{"formula": "zinc-blende GaP", "sg": "F-43m, No. 216", "xc": "PBE+D3", "shear modulus (Hill average) [GPa]": 50.29, "Young's modulus (Hill average) [GPa]": 124.2, "elastic constant C11 [GPa]": 125.1, "elastic constant C12 [GPa]": 54.73, "elastic constant C44 [GPa]": 63.91, "Poisson's ratio (Hill average)": 0.235, "measured": "shear modulus = 55.3 GPa (isotropic average of measured elastic constants), Young's modulus = 142.9 GPa (zincblende, isotropic polycrystal average), C11 = 141.2 GPa (zincblende, single crystal, 300 K, n-type, 1-8e16 cm-3), C12 = 62.5 GPa (cubic, single crystal), C44 = 70.33 GPa (single crystal, 300 K), Poisson's ratio = 0.31 (single crystal)"}
{"formula": "tetragonal WGeSi", "sg": "I4mm, No. 107", "xc": "DFT-PBEsol", "shear modulus (Hill average) [GPa]": 167.3, "Young's modulus (Hill average) [GPa]": 396.8, "elastic constant C11 [GPa]": 384.8, "elastic constant C12 [GPa]": 134.3, "elastic constant C13 [GPa]": 101.0, "elastic constant C33 [GPa]": 454.0}
{"formula": "cubic Ca6Ge2SO", "sg": "Fm-3m, No. 225", "xc": "DFT (LDA)", "remark": "doubtful", "shear modulus (Hill average) [GPa]": 38.15, "Young's modulus (Hill average) [GPa]": 93.61, "Poisson's ratio (Hill average)": 0.227, "longitudinal speed of sound in a polycrystal [km/s]": 5.857, "transverse speed of sound in a polycrystal [km/s]": 3.482, "elastic Debye temperature [K]": 404.2}
{"formula": "trigonal MgHgZnTe3", "sg": "P3m1, No. 156", "xc": "PET-MAD-S 1.6 (machine-learned potential)", "shear modulus (Hill average) [GPa]": 15.74, "Young's modulus (Hill average) [GPa]": 41.74, "elastic constant C11 [GPa]": 63.89, "elastic constant C12 [GPa]": 28.24, "elastic constant C13 [GPa]": 25.50, "elastic constant C33 [GPa]": 73.86}
{"formula": "RuNiGeSi", "sg": "P21", "xc": "SevenNet-l3i5 (machine-learned potential)", "shear modulus (Hill average) [GPa]": 53.58, "Young's modulus (Hill average) [GPa]": 145.8, "Poisson's ratio (Hill average)": 0.361, "longitudinal speed of sound in a polycrystal [km/s]": 5.456, "transverse speed of sound in a polycrystal [km/s]": 2.547, "elastic Debye temperature [K]": 362.3}
{"formula": "monoclinic SiAs2O7", "sg": "P21/c, No. 14", "xc": "MACE-MPA-0 (machine-learned potential)", "shear modulus (Hill average) [GPa]": 67.03, "Young's modulus (Hill average) [GPa]": 168.2, "highest zone-centre vibration of the computed cell [cm⁻¹]": 936.4, "Poisson's ratio (Hill average)": 0.255, "longitudinal speed of sound in a polycrystal [km/s]": 6.902, "transverse speed of sound in a polycrystal [km/s]": 3.958}
{"formula": "zinc-blende AgBr", "xc": "GFN1-xTB (tight binding)", "shear modulus (Hill average) [GPa]": 5.60, "Young's modulus (Hill average) [GPa]": 16.00, "elastic constant C11 [GPa]": 42.13, "elastic constant C12 [GPa]": 35.28, "elastic constant C44 [GPa]": 7.78, "Poisson's ratio (Hill average)": 0.429, "measured": "AgBr (Fm-3m): Young's modulus = 24.7 GPa; AgBr (rock salt, Fm-3m): Poisson's ratio = 0.399 (single crystal, 300 K, Hill average of measured single-crystal constants, ultrasonic pulse); AgBr (rocksalt, Fm-3m): shear modulus = 9 GPa"}
{"formula": "monoclinic CoNiB2", "sg": "P21/m, No. 11", "xc": "PET-OMat-S (machine-learned potential)", "shear modulus (Hill average) [GPa]": 122.2, "Young's modulus (Hill average) [GPa]": 319.0, "Poisson's ratio (Hill average)": 0.306, "longitudinal speed of sound in a polycrystal [km/s]": 7.730, "transverse speed of sound in a polycrystal [km/s]": 4.089, "elastic Debye temperature [K]": 682.9}